MACE-MPA-0 (machine-learned potential) gives GeCr2VSe2S4 in P1 a volume of 19 Å³ per atom.

r2SCAN predicts that CoNiAl₁₂ in P1̄ has a volume of 15 Å³ per atom.

optPBE-vdW predicts that Sc₂Pb₃Ge in Pm has a volume of 25 Å³ per atom.

EAM (force field) predicts that Co₃Al in P6̄m2 (remark: doubtful: it relaxed to a cell whose proportions differ from the given one's by over 8%) has a volume of 12 Å³ per atom.

MACE-MPA-0 (machine-learned potential) gives Li₃CeBi₂ in C2/m a volume of 24 Å³ per atom. In experiments on Li3CeBi2 (P-3m1), the volume is 23.63 Å³/atom (200 K, diffraction).

PBEsol predicts that Sc₂AlIn₃Te₈ in C2/m has a volume of 32 Å³ per atom.

LDA predicts that Nb₃Te₅Se in Cm has a volume of 24 Å³ per atom.

PBEsol predicts that Ti₄Ru₅Ge in P4/mmm has a volume of 14 Å³ per atom.

r2SCAN+D3(BJ) predicts that TeP₂O₆F₂ in P3̄ has a volume of 14 Å³ per atom.

PET-OMat-S+D3(BJ) (machine-learned potential) predicts that Y₂HoCs₃Se₆ in C2/m has a volume of 32 Å³ per atom.

r2SCAN predicts that Zr₄Pt₄SiGe₃ in Pm has a volume of 17 Å³ per atom.

PET-OMAD-S (machine-learned potential) gives Hf₅MoRu₄ in P4/mmm a volume of 17 Å³ per atom.

r2SCAN gives Hf₂Zn in I4/mmm a volume of 20 Å³ per atom.

EAM (force field) gives Pt₄NiAu in P4/mmm a volume of 15 Å³ per atom.

SevenNet-l3i5 (machine-learned potential) predicts that HfZr₂PtAuNiAl₃ in Imm2 has a volume of 18 Å³ per atom.

LDA gives NbMoAl2 in P4mm a volume of 16 Å³ per atom.

r2SCAN predicts that VPd3 in Pm-3m has a volume of 15 Å³ per atom. Experimentally, VPd3 (I4/mmm) has a volume of 14.34 Å³/atom (diffraction).

PET-OMat-S (machine-learned potential) predicts that MnFe₃Ni in I4mm has a volume of 11 Å³ per atom.

MACE-MPA-0+D3(BJ) (machine-learned potential) gives Zr₃Ti₂S₁₀ in C2/m a volume of 21 Å³ per atom.

PBEsol predicts that Ti₁₂AlCd₃P₂ in P6̄ has a volume of 17 Å³ per atom.

HSE06+D3 gives LiCdI₃ in C2/m a volume of 38 Å³ per atom.

PBEsol predicts that B₃NPAs in Cm has a volume of 11 Å³ per atom.

PBEsol gives Cd₂SeTe in Cm a volume of 31 Å³ per atom.

PBEsol gives RhAl3 in P63/mmc a volume of 15 Å³ per atom.

HSE06 gives Na3CuHg2Ge2S8 in C2 a volume of 24 Å³ per atom.

PET-OMat-S (machine-learned potential) predicts that Ca4ZnCdSi2 in P4/mmm has a volume of 25 Å³ per atom.

r2SCAN gives La₅CoAu₂ in Pbam a volume of 29 Å³ per atom.

PBEsol predicts that ZrAg4 in Immm has a volume of 18 Å³ per atom.

r2SCAN predicts that Hf₈C₄N in R3̄m has a volume of 15 Å³ per atom.

r2SCAN predicts that ReCr5 in P-1 has a volume of 12 Å³ per atom.

PBEsol gives Ta2RhCo in Pmmm a volume of 15 Å³ per atom.

vdW-DF-C09 predicts that NaO in Immm has a volume of 13 Å³ per atom. When NaO (P-62m) is measured, the volume is 12.48 Å³/atom (diffraction).